Calculated properties

* SnSi$_{2}$Ge$_{3}$(11$\bar{2}$0) surface in P3m1, 6.0 Å film, hydrogen-capped: LDA ionization energy 4.80 eV
* ε-MoO$_{3}$, 2D slab, 1 layer: LDA ionization energy 8.74 eV; vs experimental value: MoO3 (Pnma): ionisation energy = 9.5 eV
* Sr4PtAu3As4 in P63/mmc, neutral O interstitial, 24-atom cell: r2SCAN density of states within about 0.4 eV of the Fermi level 0.158 states/eV per atom
* Suzuki phase Na$_{6}$MnCl$_{8}$, neutral Vac$_{\mathrm{Cl}}$ defect (5-fold site), 30-atom cell: PBE net spin moment of the cell 9 μB, largest spin moment on one atom 4.471 μB
* TiPt$_{3}$Si$_{4}$ in Pm, neutral Vac$_{\mathrm{Pt}}$ defect (site 1 of 3), 32-atom cell: rev-vdW-DF2 density of states within about 0.4 eV of the Fermi level 0.479 states/eV per atom
* MgZnSc$_{3}$AlO$_{8}$ in R3m: PBE (remark: doubtful: it includes the strain energy of another functional's geometry) formation energy -2.98 eV per atom
* Ba$_{5}$SrPbSnO$_{2}$ in P4/mmm: SevenNet-0+D3(BJ) (machine-learned potential) volume 32.0 Å³ per atom
* Ge$_{2}$HfSiN$_{4}$O$_{2}$ in P1: PBE volume 15.3 Å³ per atom
* ordered Ge$_{0.5}$Si$_{0.5}$O$_{2}$ in Cc, neutral Si$_{\mathrm{Ge}}$ defect (site 1 of 2), 24-atom cell, from the pure elements: PET-OMat-S+D3(BJ) (machine-learned potential) formation energy -3.53 eV
* KHg$_{2}$, film with its surfaces parallel to the (110) planes, about 9 Å thick, with Au for the outermost Hg: r2SCAN work function 3.03 eV
* Li$_{4}$AgCl$_{3}$Br$_{2}$ in Immm: PBEsol bulk modulus 35 GPa
* Ga5As4Sb in R3m: SevenNet-0 (machine-learned potential) volume 24.9 Å³ per atom
* 24H-CdI$_{2}$ in P3m1, 2D slab, 4 layers: r2SCAN+D3(BJ) cleavage energy 0.19 J/m²
* SnTiO4 in Cmmm: PBE lattice constant a 6.706 Å, lattice constant b 6.731 Å, lattice constant c 3.098 Å, density 5.476 g/cm³, mean distance to the nearest neighbour 2.001 Å, mean distance from Ti to its 6 nearest neighbours 1.989 Å
* NiCu3 in R-3m: LDA volume 10.6 Å³ per atom
* stishovite (SiO$_{2}$) in P4$_{2}$/mnm, (100) face, 4.2 Å film: RPBE calculated band gap 4.71 eV; vs experimental value: bulk SiO2 (P42/mnm): optical gap = 8.75 eV (single crystal, 290 K, optical absorption threshold)
* InGa$_{2}$PAs$_{2}$ in Imm2, S$_{\mathrm{As}}$ defect, 25% S: mBJ calculated widest gap near the Fermi level 1.167 eV, calculated gap between filled and empty levels 0.000 eV
* Si$_{4}$C$_{3}$Ge in Pmm2, neutral Cu$_{\mathrm{i}}$ defect, 32-atom cell: r2SCAN density of states within about 0.4 eV of the Fermi level 0.084 states/eV per atom
* Ti$_{4}$MoN$_{5}$ in C2/m: PET-MAD-S 1.6 (machine-learned potential) formation energy -1.67 eV per atom
* Cd$_{5}$ZnS$_{2}$Se$_{4}$ in P3m1, neutral Se$_{\mathrm{S}}$ defect (site 1 of 2), 36-atom cell: r2SCAN mean outward shift of the defect site's first shell of neighbours 0.085 Å, largest shift of a host atom 0.104 Å
* InGa3As4 in Amm2, neutral As vacancy (next to 3 Ga and 1 In), 32-atom cell, from the pure elements: PET-OMAD-S (machine-learned potential) formation energy 2.28 eV
* V$_{2}$SbTeS in P2$_{1}$/m: r2SCAN+SOC density of states within about 0.2 eV of the Fermi level 0.546 states/eV per atom
* CoPdAs(010) surface in Pnma, 3.7 Å film: PET-OMat-S (machine-learned potential) surface energy 1.26 J/m²
* ordered CoAl$_{0.75}$Ga$_{0.25}$ in Im$\bar{3}$m: r2SCAN volume 11.3 Å³ per atom
* khatyrkite (Al$_{2}$Cu), neutral H$_{\mathrm{i}}$ defect, 24-atom cell, Al-rich: SevenNet-l3i5 (machine-learned potential) formation energy 0.73 eV
* Pt$_{2}$NiAgAl$_{4}$ in Amm2: PBE lattice constant a 3.021 Å, lattice constant b 6.209 Å, lattice constant c 12.39 Å, density 9.498 g/cm³, mean distance to the nearest neighbour 2.599 Å, mean distance from Ag to its 14 nearest neighbours 2.892 Å
* RuCoGeSi, film with its surfaces parallel to the (100) planes, about 14 Å thick (on the ordered crystal's own axes), with Pd for the outermost Ge: PBE density of states within about 0.2 eV of the Fermi level 0.728 states/eV per atom, spin polarisation near the Fermi level -17.36 %, largest spin moment on one atom 1.177 μB
* Zr4CN3 in Pmmm, neutral N interstitial, 32-atom cell: r2SCAN density of states within about 0.4 eV of the Fermi level 0.265 states/eV per atom
* Mg3Cd in P63/mmc, (0001) surface, 7.7 Å film: RPBE calculated band gap 0.00 eV
* PbSe in I4/mmm, neutral Li interstitial, under +1% of biaxial strain in the (001) plane, 32-atom cell, Se-rich: PET-OMat-S (machine-learned potential) formation energy -0.73 eV
* CaCH2O3Cl in C2/m, La substituting for Ca, 1 in 4: PBEsol substitution energy -0.06 eV
* ordered W$_{0.25}$Mo$_{0.75}$Se$_{2}$ in P$\bar{6}$m2: LDA calculated widest gap near the Fermi level 0.759 eV, calculated gap between filled and empty levels 0.759 eV